Compound  Symmetry  Case  Functional  Volume [Å³ per atom]  experiment
tetragonal intermetallic Ti2NbRu3  P4/mmm  -  PBEsol  14.6  -
aluminum nitride (AlN)  -  under 1.5 GPa  MACE-MPA-0+D3(BJ) (machine-learned potential)  10.3  AlN (P63mc) at ambient pressure: volume 10.43 Å³/atom (diffraction)
D022 Al3V  -  -  PBEsol  14.4  -
tetragonal Ge2Si  I41/amd  +3% biaxial strain parallel to (001)  optB86b-vdW  23.4  -